In the lab, unstrained Cu2HgGeS4 (I-42m) shows a volume of 19.84 Å³/atom (diffraction). PBEsol predicts that stannite-type Cu2HgGeS4 (-0.75% uniaxial strain along [110]) has an atomic volume of 19.4 A^3/atom. r2SCAN predicts that MoNb4N5 in P-6m2 has an atomic volume of 10.7 A^3/atom. PBEsol gives Cd4SnSe5 in I4/mmm (+1% uniaxial strain along [110]) an atomic volume of 23.1 A^3/atom. r2SCAN gives orthorhombic Sc3Sb2Te in Immm an atomic volume of 25.5 A^3/atom. PBEsol predicts that orthorhombic HfZrPt2Ga4 in Amm2 (at 8 GPa) has an atomic volume of 15.7 A^3/atom. r2SCAN+SOC predicts that tetragonal CaZnIn in I4/mmm has an atomic volume of 24.9 A^3/atom. MACE-MPA-0 (machine-learned potential) predicts that tetragonal Zr4FeNi in I422 has an atomic volume of 18.6 A^3/atom. When PtAl2 (Fm-3m) is measured, the volume is 17.20 Å³/atom (diffraction). SevenNet-l3i5 (machine-learned potential) predicts that fluorite-type platinum dialuminide in Fm-3m has an atomic volume of 17.5 A^3/atom. r2SCAN+SOC predicts that Mg6Ga2N in Fm-3m has an atomic volume of 17.5 A^3/atom. r2SCAN gives orthorhombic NbMoN2 in Pmc21 an atomic volume of 10.5 A^3/atom. LDA gives orthorhombic Cd2Mg2S3Se in Pmm2 (at 2 GPa) (remark: doubtful: the cell isn't fully relaxed) an atomic volume of 23.4 A^3/atom. PBEsol gives rhombohedral In3GaAl3As7 in R3m an atomic volume of 25.0 A^3/atom. PBEsol predicts that rhombohedral MgSc2O4 in R3m has an atomic volume of 11.7 A^3/atom. r2SCAN predicts that tetragonal WPtCu in P4/nmm has an atomic volume of 14.2 A^3/atom. PET-OMat-S (machine-learned potential) gives tetragonal Hf2AgIn in P4/mmm an atomic volume of 20.6 A^3/atom. HSE06 predicts that hexagonal ScAl2N3 in P-6m2 (+0.75% uniaxial strain along [1-100]) has an atomic volume of 11.0 A^3/atom. PET-OMat-S (machine-learned potential) gives tetragonal Ti2NbSi2 in P4/mbm an atomic volume of 15.6 A^3/atom. PBEsol gives rhombohedral Zr3N2 in R-3m an atomic volume of 14.2 A^3/atom. Experiment gives unstrained TaNO (C2/m) a volume of 13.51 Å³/atom (diffraction). PBEsol gives monoclinic TaNO in C2/m (-4.5% uniaxial strain along [001]) an atomic volume of 13.1 A^3/atom. N12 predicts that LaAuS2 in Pmma has an atomic volume of 24.5 A^3/atom. In experiments on unstrained YSF (P63/mmc), the volume is 19.88 Å³/atom (diffraction). r2SCAN predicts that orthorhombic yttrium sulfofluoride in Pnma (-3% biaxial strain in the (001) plane) has an atomic volume of 19.5 A^3/atom. PBEsol predicts that CsLiAg2Br4 in I222 has an atomic volume of 31.0 A^3/atom. r2SCAN predicts that triclinic Mg2ScWS3O3 in P1 has an atomic volume of 15.8 A^3/atom. r2SCAN-L predicts that hexagonal ScNi2Si in P63/mmc has an atomic volume of 13.7 A^3/atom. r2SCAN+rVV10 predicts that orthorhombic VCo in Cmmm has an atomic volume of 11.3 A^3/atom. PET-OMat-S (machine-learned potential) gives tetragonal HfIr2Ga in I4/mmm (-0.8% biaxial strain in the (001) plane) an atomic volume of 15.8 A^3/atom. MACE-MPA-0 (machine-learned potential) gives orthorhombic Co3RhFe2Ga2 in Fmmm an atomic volume of 12.5 A^3/atom. AM05 predicts that VMo2W3 in P4/mmm has an atomic volume of 15.0 A^3/atom. SCAN predicts that cubic ZrIrAgIn in F-43m has an atomic volume of 17.8 A^3/atom. TM predicts that tetragonal Sr4GeS5 in I4 (at 2 GPa) has an atomic volume of 25.2 A^3/atom. PET-OMat-S+D3(BJ) (machine-learned potential) gives trigonal Sc2GaAl3P6 in P31m an atomic volume of 21.9 A^3/atom. optB86b-vdW predicts that trigonal CdMg5S5Se in P3m1 has an atomic volume of 23.8 A^3/atom.